r2SCAN+U predicts that neutral Vac_{H} in tetragonal F₈H₂Mn₅ in I4₁md (H-rich) has a defect formation energy of 1.16 eV. r²SCAN gives orthorhombic FO₂PbSc in Imma a volume of 13.9 Å³ per atom. r²SCAN gives orthorhombic BiCuS₂ in Cmc2₁ a net moment of 0.00 μB per atom. r2SCAN+D4 predicts that hexagonal AsF₉S in P6₃ has a volume of 14.9 Å³ per atom. r²SCAN predicts that cubic Fe₆GaZn in Fm3̄m has an energy of formation of -0.06 eV per atom. DD-r2SCANH with spin-orbit coupling gives orthorhombic AsCsO₃ in C222₁ an excess of the least direct gap over the band gap by DD-r2SCANH of 0.21 eV. GGA-PBE predicts that tetragonal BaNdO₆Ru₂ in P4/mmm has a shear modulus of 74 GPa and a Young's modulus of 196 GPa. HSE predicts that KInTe in P63/mmc has a calculated least direct gap of 1.27 eV. r2SCAN+rVV10 gives monoclinic As₂PtSi₂ in C2 a density of 7.35 g/cm³, an energy above competing phases of 36 meV/atom and a cohesive energy of 4.75 eV/atom. GGA-PBE predicts that tetragonal ClCo₃ in I4/mmm has a largest atomic moment of 1.87 μB, a magnetisation of 0.93 T, a size of the spin polarisation at Fermi level of 73 % and a lead of parallel spins over the best other order of 0.0 meV per magnetic atom. GGA-PBE predicts that orthorhombic CsCuTe₄ in Cmcm has a volume of 36.0 Å³ per atom. DD-r2SCANH gives orthorhombic B₂Li₂S₅ in Cmcm an excess of the least direct gap over the band gap by DD-r2SCANH of 0.08 eV. r²SCAN gives tetragonal CsO₂Ru in I4̄2d a volume of 18.6 Å³ per atom. r²SCAN gives double perovskite Ca₂MgO₆Os a density of 5.67 g/cm³, an energy above competing phases of -46 meV/atom, a cohesive energy of 5.57 eV/atom and a states at Fermi level of 0.34 per eV per atom. GGA-PBE predicts that rhombohedral AlMn₄Mo₂Zn in R3̄m has an energy of formation of -0.02 eV per atom. r²SCAN gives orthorhombic Bi₄Pd₅ in Pmm2 a shear modulus of 23 GPa and a Young's modulus of 64 GPa. HSE gives monoclinic CdIrNa₂O₄ in P2/m a calculated least direct gap of 1.37 eV. r²SCAN gives tetragonal Ca₅Ir₂N₆ in I4/mmm an energy of formation of -0.74 eV per atom. r²SCAN gives cubic GdPd₃ in Pm3̄m a shear modulus of 57 GPa and a Young's modulus of 149 GPa. r2SCAN+rVV10 predicts that orthorhombic Ag₂BiI₃Te in Amm2 has a calculated least direct gap of 1.72 eV. r2SCAN+rVV10 predicts that rhombohedral Cl₉Cs₃Ru₂ in R3m has a net moment of 0.00 μB per atom. r²SCAN gives cubic KNaO₆Ta₂ in Fm3̄m a volume of 12.5 Å³ per atom. HSE predicts that Y3BiS6 in P21/m has a calculated band gap of 2.73 eV. r²SCAN predicts that trigonal Be₂F₁₃Ga₂Li₃ in P3 has a volume of 11.7 Å³ per atom. HSE predicts that tetragonal Cs₂GeI₆Sn in I4/m has a calculated band gap of 0.72 eV. As measured, Cs2GeI6Sn (alloy, R3m) has a band gap of 1.5 eV (film, optical absorption). PBEsol+DMFT at 600 K, paramagnetic predicts that A-site-ordered perovskite CaCu₃O₁₂V₄ has a mass enhancement by DMFT of 3.3, an electronic heat capacity coefficient γ by DMFT, per formula unit of 117.6 mJ/(mol K²), a largest instantaneous local moment along one axis by DMFT of 1.61 μB, a paramagnet's largest lasting local moment along one axis by DMFT of 0.6 μB and a paramagnet's gap by DMFT of 0.0 eV. r²SCAN gives rhombohedral MgN₂Zr in R3̄m a bulk modulus of 190 GPa. r²SCAN predicts that rhombohedral AlMn₂NaO₆ in R3 has a density of 4.54 g/cm³ and a cohesive energy of 5.07 eV/atom. r2SCAN+U gives monoclinic Li₅Ni₁₃O₁₈ in C2/m a volume of 8.8 Å³ per atom. r²SCAN predicts that triclinic Na₂O₁₀Si₃Te in P1̄ has a volume of 10.5 Å³ per atom. r²SCAN gives rhombohedral InSnTe in R3̄m a density of 5.39 g/cm³, an energy above competing phases of 14 meV/atom and a cohesive energy of 2.93 eV/atom. r²SCAN predicts that tetragonal OPtTh in I4₁/amd has a density of 13.12 g/cm³, an energy above competing phases of 224 meV/atom, a cohesive energy of 7.36 eV/atom and a states at Fermi level of 0.15 per eV per atom.